DFT results

MACE-MPA-0 (machine-learned potential) predicts that Ta2O5 [Pmmn] (remark: doubtful) has a volume of 14.2 A^3/atom. Experiment gives Ta2O5 (Pmmm) a volume of 12.73 Å³/atom (diffraction). r²SCAN predicts that rock-salt AgBr [Fm-3m] has a volume of 24.2 A^3/atom. Experiment gives AgBr (Fm-3m) a volume of 24.04 Å³/atom (diffraction). PBE+D3(BJ) predicts that Hf4Zr3TiS16 [P-3m1] has a volume of 21.3 A^3/atom. GGA-PBE predicts that CoNi3Si8 [Pm-3m] has a volume of 13.2 A^3/atom. GGA-PBEsol gives PdPtAs4 [P2_1/c] a volume of 17.9 A^3/atom. GGA-PBE gives GeSiC2 [R3m] a volume of 11.9 A^3/atom. GGA-PBE predicts that Hf2TiCN2 [I4/mmm] has a volume of 11.4 A^3/atom. GGA-PBEsol gives rutile TiO2 [P42/mnm] a volume of 10.4 A^3/atom. In the lab, it shows a volume of 10.38 Å³/atom (diffraction). PET-MAD-S 1.6 (machine-learned potential) predicts that CdHgSTe [P3m1] has a volume of 30.5 A^3/atom. PET-MAD-S 1.6 (machine-learned potential) predicts that HfTiN2 [C2/m] has a volume of 10.7 A^3/atom. GGA-PBEsol gives CuPt-ordered In0.5Al0.5P [R3m] a volume of 22.8 A^3/atom. MACE-MPA-0+D3(BJ) (machine-learned potential) predicts that Bi2Te3 [R-3m] has a volume of 33.9 A^3/atom. Measurements on it find a volume of 33.87 Å³/atom (diffraction). GGA-PBEsol predicts that LiGaS2 [P-3m1] has a volume of 16.3 A^3/atom. Measurements on LiGaS2 (Pna21) find a volume of 19.90 Å³/atom (diffraction). GGA-PBEsol predicts that CuZr2 [C2/m] has a volume of 18.8 A^3/atom. When CuZr2 (I4/mmm) is measured, the volume is 19.33 Å³/atom (diffraction). r²SCAN predicts that B2 TiRu has a volume of 14.5 A^3/atom. In experiments on it, the volume is 14.42 Å³/atom (diffraction). GGA-PBE gives ordered Mg0.5Zn0.5O [P3m1] a volume of 12.3 A^3/atom.